Y2TaNbO8 in C2, neutral O vacancy (site 2 of 4), 24-atom cell, from the pure elements; SevenNet-0 (machine-learned potential); defect formation enthalpy ΔHf: 6.46 eV
ordered PtS0.5SeTe0.5 in #6; PBE+D3(BJ); DOS near EF (about ±0.4 eV): 0.281 states/eV per atom; polycrystalline shear modulus in the Voigt-Reuss-Hill approximation: 40.83 GPa; Hill Young's modulus EH: 101.7 GPa
epsilon-SnAg3(100), film thickness 4.8 Å; DFT (PBEsol); DOS near EF (about ±0.2 eV): 0.467 states/eV per atom
In8N2SbPAs4 in #1; DFT (PBE); average volume per atom: 26.6 Å^3/atom
Li3AsO4 in #31, Cl_{O} center (site 3 of 3), 1/16 substitution; DFT (PBEsol); substitutional energy: 3.33 eV
BiSbI6 in R3; PBE+D3(BJ); orientationally averaged effective hole mass (harmonic average): 1.338 m₀; polycrystalline shear modulus in the Voigt-Reuss-Hill approximation: 7.02 GPa; Hill Young's modulus EH: 17.62 GPa; elastic tensor component C11: 25.39 GPa; elastic tensor component C12: 7.86 GPa
SiO2, film, in (100) orientation,, ≈8 Å thick, O → Se substitution at the outermost O sites; DFT (PBE); average nearest-neighbor distance ⟨dNN⟩: 1.769 Å; thickness t measured between outermost atomic centres: 5.681 Å; separation between a replacement atom and the closest atom in the rest of the thin film: 2.205 Å
Y2HfB6 in R-3m; rev-vdW-DF2; average volume per atom: 11.2 Å^3/atom
Ni11Ge2Te4 in #99, S_{Te} center (site 4 of 4), doped with 25% sulfur; r2SCAN+rVV10; DOS near EF (about ±0.4 eV): 0.612 states/eV per atom
SnSi2Ge3 in #119; DFT (PBEsol); elastic tensor component C33: 116.8 GPa; elastic tensor component C44: 55.05 GPa
2H-TaS2; DFT (PBE) (remark: doubtful: it includes the strain energy of another functional's geometry); heat of formation: -1.09 eV atom⁻¹; vs experiment: formation enthalpy -354 kJ/mol (powder, Kubaschewski's thermochemical tables)
defect chalcopyrite Ga2CdSe4 in #82; DFT (PBE); length of lattice vector a: 5.869 Å; c: 10.98 Å; vs experiment: a = 5.743, c = 10.73 Å (defect chalcopyrite, 298 K)
Ba2TiMnSb4 (barium titanium manganese antimonide) in #119, (100) face, film thickness 8.9 Å; PET-OMat-S (machine-learned potential); surface energy γ: 0.46 J/m2
Al3P2As(100) in #31, film thickness 5.9 Å; DFT (PBE); average nearest-neighbor distance ⟨dNN⟩: 2.373 Å; separation of the film's two opposite outermost atomic planes: 4.530 Å; minimum interatomic distance: 2.335 Å
WCrO4 (tungsten chromium oxide) in #113, neutral V_{W} center, simulation box of 24 atoms; DFT (PBEsol); mean outward relaxation of the nearest neighbours around the defect: 0.103 Å; displacement d_max of the most displaced host atom: 0.251 Å
epsilon-In2S3(0001), film thickness 8.7 Å; HSE06@PBE; E_vac − E_CBM: 4.73 eV
ZrO2 (zirconium oxide) in #137, N_{O} center, 1/16 substitution; DFT (r2SCAN); net spin magnetic moment per cell: 1 μB; maximum atom-resolved spin moment: 0.564 μB
CePtSi2 (cerium platinum silicide) in #63, (001) face, film thickness 6.4 Å; DFT (PBE); total magnetic moment per atom: 0.16 μB/atom
ordered Cd0.5Zn0.5S0.75Se0.25 in #156, neutral V_{Cd} center (site 2 of 2), simulation box of 32 atoms; DFT-LDA (remark: doubtful: the moment doesn't fit the electron count, so bands are partly filled on this k-mesh); net spin magnetic moment per cell: 0.768 μB; maximum atom-resolved spin moment: 0.128 μB
LaBi2GaBr3 (lanthanum bismuth gallium bromide) in #123; PET-OMAD-S (machine-learned potential); heat of formation: -0.66 eV atom⁻¹
TiZrPbSrO6 in #25; DFT (r2SCAN); ρ_calc: 6.516 g/cm³; average nearest-neighbor distance ⟨dNN⟩: 2.065 Å; length of lattice vector a: 5.658 Å; unit-cell parameter b: 5.679 Å; c: 4.203 Å; mean interatomic distance between lead and its 4 nearest neighbouring atoms: 2.554 Å
ordered RuP0.5Sb0.5 in #31; r2SCAN+SOC; calculated band gap: 0.00 eV
WP2 (tungsten phosphide) in #12, As_{P} center (8-fold site), 1/24 substitution; DFT (r2SCAN); DOS near EF (about ±0.4 eV): 0.296 states/eV per atom
Ni2Cl3Br in C2/m, sheet, 1 layer; r2SCAN+rVV10; maximum atom-resolved spin moment: 1.568 μB